Computed values

formula  space group  system  method  remark  highest-frequency Γ mode without LO–TO splitting [cm^-1]  measured
GeSi3  P-4m2  +3.6% biaxial strain in the (100) plane  DFT (PBEsol)  without LO-TO splitting  468  Si0.75Ge0.25 (diamond-type random alloy, Fd-3m): highest zone-centre phonon = 502 cm⁻¹ (film, 300 K, Raman scattering)